| Crystal | Symmetry | Case | Theory | Remark | Result | experiment |
|---|---|---|---|---|---|---|
| ZnHgMgSe₃ | No. 156 | - | r2SCAN+D4 | - | wavenumber of the lowest-lying optical phonon at the Brillouin zone centre (negative if imaginary) 27.05 cm^-1 | - |
| NiNb₄ | No. 12 | constrained to the Nb₄Pd lattice | r²SCAN | - | wavenumber of the lowest-lying optical phonon at the Brillouin zone centre (negative if imaginary) 96.89 cm^-1 | - |
| HgMgTe₂ | No. 115 | +1% (001) biaxial strain, out-of-plane dimension fixed | vdW-DF3-opt1 | - | wavenumber of the lowest-lying optical phonon at the Brillouin zone centre (negative if imaginary) 29.11 cm^-1 | - |
| Al₃MnTiHf₂ | No. 183 | +2% uniaxial deformation along [112̄0] | PBEsol | - | wavenumber of the lowest-lying optical phonon at the Brillouin zone centre (negative if imaginary) 109.2 cm^-1 | - |
| scheelite-type LuVO4 | I41/a | +0.5% biaxial strain in the (110) plane | r²SCAN | - | wavenumber of the lowest-lying optical phonon at the Brillouin zone centre (negative if imaginary) 111.4 cm^-1; average ε∞ 4.826; long-wavelength refractive index n∞ averaged over polarisation directions 2.197 | - |
| SnPb₃S₄ | No. 166 | pressure: 2 GPa | PBEsol | - | wavenumber of the lowest-lying optical phonon at the Brillouin zone centre (negative if imaginary) 43.60 cm^-1 | - |
| Sn₅SSe₃Te | No. 107 | - | PET-OMAD-S (machine-learned potential) | - | wavenumber of the lowest-lying optical phonon at the Brillouin zone centre (negative if imaginary) -57.19 cm^-1 | - |
| HfTa3Cr8 | P-4m2 | - | HSE06 | - | wavenumber of the lowest-lying optical phonon at the Brillouin zone centre (negative if imaginary) 113.1 cm^-1 | - |
| PdZrF6 | R-3 | - | PBEsol | - | wavenumber of the lowest-lying optical phonon at the Brillouin zone centre (negative if imaginary) 16.63 cm^-1 | - |
| CTe₂ (carbon ditelluride) | No. 205 | - | PBEsol+D3(BJ) | - | wavenumber of the lowest-lying optical phonon at the Brillouin zone centre (negative if imaginary) 22.77 cm^-1 | - |
| InCsCl₂ | No. 15 | - | r²SCAN | - | wavenumber of the lowest-lying optical phonon at the Brillouin zone centre (negative if imaginary) 23.60 cm^-1; average ε∞ 3.244; long-wavelength refractive index n∞ averaged over polarisation directions 1.801 | - |
| SnZnPAs | No. 160 | - | PET-OMAD-S (machine-learned potential) | - | wavenumber of the lowest-lying optical phonon at the Brillouin zone centre (negative if imaginary) 49.39 cm^-1; average κL at 300 K 16.96 W m⁻¹ K⁻¹; κ_lat ⊥ c at 300 K 20.88 W m⁻¹ K⁻¹; κph ∥ c at 300 K 9.129 W m⁻¹ K⁻¹; lattice thermal conductivity (κxx + κyy + κzz)/3 at 300 K with one isotope per element 17.91 W m⁻¹ K⁻¹ | SnZnPAs (alloy, I-42d): thermal conductivity 2.3 W/(m K) (300 K, flash thermal diffusivity) |
| Si₄C₃Ge | No. 25 | pressure: 6 GPa | r²SCAN | - | wavenumber of the lowest-lying optical phonon at the Brillouin zone centre (negative if imaginary) 149.9 cm^-1 | - |
| ZrZnCu₂S₂Te₂ | No. 42 | pressure: 4 GPa | r²SCAN | - | wavenumber of the lowest-lying optical phonon at the Brillouin zone centre (negative if imaginary) 65.80 cm^-1 | - |
| Hg3ZnS2Te2 | Pmm2 | +2.4% biaxial strain in the (001) plane, other dimensions held | r²SCAN | - | wavenumber of the lowest-lying optical phonon at the Brillouin zone centre (negative if imaginary) 11.63 cm^-1 | - |
| Cd₈S₃SeTe₄ | No. 156 | - | Stillinger-Weber (force field) | - | wavenumber of the lowest-lying optical phonon at the Brillouin zone centre (negative if imaginary) 23.88 cm^-1 | - |
| BaPb3Se4 | Cmmm | - | PET-MAD-S 1.6 (machine-learned potential) | - | wavenumber of the lowest-lying optical phonon at the Brillouin zone centre (negative if imaginary) -42.41 cm^-1 | - |
| CN6O | Pnma | at 4 GPa | r2SCAN+D3(BJ) | - | wavenumber of the lowest-lying optical phonon at the Brillouin zone centre (negative if imaginary) 43.49 cm^-1 | - |
| TiHf₂Se₃S₃ | No. 1 | pressure: 1.5 GPa | rVV10 | - | wavenumber of the lowest-lying optical phonon at the Brillouin zone centre (negative if imaginary) 54.65 cm^-1 | - |
| ZnCu₂AsS₄ | No. 121 | - | PET-OMAD-S (machine-learned potential) | - | wavenumber of the lowest-lying optical phonon at the Brillouin zone centre (negative if imaginary) 76.59 cm^-1 | - |
| Mg₂GeO₄ (magnesium orthogermanate) | No. 74 | -1% uniaxial deformation along [001] | PBEsol | - | wavenumber of the lowest-lying optical phonon at the Brillouin zone centre (negative if imaginary) 152.2 cm^-1 | - |
| Al₄Sb₃As | No. 166 | - | HSEsol | - | wavenumber of the lowest-lying optical phonon at the Brillouin zone centre (negative if imaginary) 48.94 cm^-1 | - |
| InCuSb2 | Cmmm | - | PET-OMAD-S (machine-learned potential) | - | wavenumber of the lowest-lying optical phonon at the Brillouin zone centre (negative if imaginary) 45.72 cm^-1 | - |
| D019 Co₃W | No. 194 | +3% (101̄0) biaxial strain, out-of-plane dimension fixed | EAM (force field) | - | wavenumber of the lowest-lying optical phonon at the Brillouin zone centre (negative if imaginary) 66.68 cm^-1 | - |
| GeSi₃ | No. 10 | -1.5% (010) biaxial strain, out-of-plane dimension fixed | PET-OMat-S (machine-learned potential) | - | wavenumber of the lowest-lying optical phonon at the Brillouin zone centre (negative if imaginary) 74.56 cm^-1 | - |
| PdKCsCl₄ | No. 47 | ε_biax = +1.5% in the (001) plane | PBEsol | - | wavenumber of the lowest-lying optical phonon at the Brillouin zone centre (negative if imaginary) 56.67 cm^-1; average ε∞ 2.723; long-wavelength refractive index n∞ averaged over polarisation directions 1.650 | - |
| YSc2GaN4 | Cmmm | -0.8% biaxial strain in the (001) plane | PBEsol | - | wavenumber of the lowest-lying optical phonon at the Brillouin zone centre (negative if imaginary) 79.72 cm^-1 | - |
| NiSi₂ (nickel disilicide) | No. 58 | - | MACE-MPA-0 (machine-learned potential) | - | wavenumber of the lowest-lying optical phonon at the Brillouin zone centre (negative if imaginary) 56.13 cm^-1 | - |
| stannite Cu2MnSnSe4 | I-42m | +1% biaxial strain in the (001) plane | r²SCAN | - | wavenumber of the lowest-lying optical phonon at the Brillouin zone centre (negative if imaginary) 55.06 cm^-1 | - |
| B2 PdMn | No. 221 | ε_biax = -1% in the (110) plane | PBEsol | not the ground state | wavenumber of the lowest-lying optical phonon at the Brillouin zone centre (negative if imaginary) 206.2 cm^-1 | - |
| SnCdAg₂S₂Se₂ | No. 42 | - | r²SCAN | - | wavenumber of the lowest-lying optical phonon at the Brillouin zone centre (negative if imaginary) 28.56 cm^-1 | - |
| Mg₃BN₃ (magnesium boron nitride) | No. 123 | pressure: 12 GPa | PBEsol | - | wavenumber of the lowest-lying optical phonon at the Brillouin zone centre (negative if imaginary) 142.4 cm^-1 | - |